Calculated properties

With RPA@r2SCAN, we obtain for InPb$_{2}$ in I4/mmm (remark: doubtful: it includes the strain energy of another functional's geometry) a formation energy of 0.02 eV per atom.

Calculations on NiMg$_{3}$ in Pm$\bar{3}$m with PBEsol yield a volume of 17.2 Å³ per atom.

Calculations on ordered Cd$_{0.25}$Hg$_{0.75}$Ge$_{0.5}$Si$_{0.5}$P$_{2}$ in C2 with optB86b-vdW yield a density of states within about 0.4 eV of the Fermi level of 0.195 states/eV per atom.

Calculations on C$_{4}$Te$_{6}$ in P2$_{1}$/c with r2SCAN+D3(BJ) yield an electron effective mass of 0.65 electron masses.

With mBJ, we obtain for wolframite-type nickel tungstate (at 8 GPa) a calculated band gap of 2.63 eV. As measured, NiWO4 (monoclinic wolframite, P2/c) at ambient pressure has a band gap of 3.0 eV (powder, 300 K, optical absorption).

Calculations on LaYRu2CSi2 in Cm with r2SCAN yield a density of 6.598 g/cm³, a mean distance to the nearest neighbour of 2.266 Å, a lattice constant a of 11.14 Å, a lattice constant b of 4.104 Å, a lattice constant c of 7.052 Å and a β of the conventional cell of 129.0 °.

Calculations on Ag$_{2}$SnSSe$_{2}$ in Cmc2$_{1}$ with rSCAN yield a calculated smallest direct gap of 0.280 eV.

With HSE06, we obtain for PtCoNi in P3m1 a volume of 13.2 Å³ per atom.